First-principles data

At the r²SCAN level, tetragonal RuCuAl$_{2}$ (P4/mmm) (remark: without LO-TO splitting) shows an ω$_{max}$(Γ) of 421 cm^-1.
According to PET-OMat-S (machine-learned potential), trigonal YGaN$_{2}$ (P3m1) has a bulk modulus of 121 GPa.
According to PBEsol on HSE06 bands+SOC, 2H-silicon carbide (P6$_{3}$mc) has a basal-plane hole mobility at 300 K of 141.4 cm² V⁻¹ s⁻¹, a mobility of holes in the c direction at 300 K of 120.6 cm² V⁻¹ s⁻¹, a mean in-plane hole mobility at 300 K (plane of strain) of 141.4 cm² V⁻¹ s⁻¹ and an out-of-plane hole mobility at 300 K (normal to the strain plane) of 120.6 cm² V⁻¹ s⁻¹. In the lab, SiC (4H, P63mc) shows a hole mobility of 120 cm²/(V s) (in the basal plane, 298 K) and a hole mobility of 115 cm²/(V s) (along c, 298 K, light doping, 1e14 cm-3). In the lab, SiC (phase not stated) shows a hole mobility of 40 cm²/(V s) (single crystal, 300 K).
At the GGA-PBE level, Sr2NH (R-3m) shows a calculated direct gap E$_{g}$,dir of 1.842 eV.
At the GGA-PBEsol level, AuGa2 (Fm-3m) (on the lattice of PtGa2) shows a calculated bandgap of 0.00 eV. Measurements on unstrained AuGa2 (CaF2 type, Fm-3m) find a band gap of 0 eV (a metal, no gap).
According to PET-OMAD-S (machine-learned potential), L12 AuCu3 (Pm-3m) has a bulk modulus of 151 GPa. In experiments on it, the bulk modulus is 152 GPa.
According to GGA-PBEsol, wurtzite cadmium selenide (P6$_{3}$mc) has a volume of 28.2 Å3/atom. When it is measured, the volume is 28.05 Å³/atom (diffraction).
According to GGA-PBEsol, orthorhombic Ga$_{3}$P$_{2}$Sb (Imm2) has a D$_{calc}$ of 4.813 g/cm^3, an average nearest-neighbor distance ⟨d$_{NN}$⟩ of 2.397 angstrom, a unit-cell parameter a of 4.000 angstrom, a b-axis lattice constant of 11.99 angstrom, a lattice parameter c of 5.653 angstrom and a mean bond length between the Ga site and its 4 nearest neighbours of 2.453 angstrom.
According to r²SCAN, cubic TaWTi$_{2}$ (F$\bar{4}$3m) (remark: doubtful) has a v$_{L}$ (polycrystal) of 4.633 km s⁻¹, a polycrystalline transverse sound velocity of 2.092 km s⁻¹ and a θ$_{D}$ from the mean sound velocity of 273.7 K.
At the PET-OMAD-S (machine-learned potential) level, zinc-blende boron nitride (under 20 GPa pressure) (remark: without LO-TO splitting) shows an ω$_{max}$(Γ) of 1093 cm^-1. Measurements on BN (zinc blende (cubic), F-43m) at ambient pressure find a highest zone-centre phonon of 1056 cm⁻¹ (Raman scattering).
According to PET-OMat-S (machine-learned potential), perovskite potassium tantalate (under 10 GPa pressure) has a Tr(κ$_{L}$)/3 at 300 K of 19.35 W m-1 K-1 and a κ$_{l}$,avg (300 K, no isotope scattering) of 19.48 W m-1 K-1. Experiment gives KTaO3 (Pm-3m) at ambient pressure a thermal conductivity of 13.4 W/(m K) (300 K, 3-omega).
According to GGA-PBEsol, cubic ordered Sr$_{0.75}$Ca$_{0.25}$Te (Pm$\bar{3}$m) has a polycrystalline transverse sound velocity of 2.161 km s⁻¹ and a θ$_{D}$ from the mean sound velocity of 218.4 K.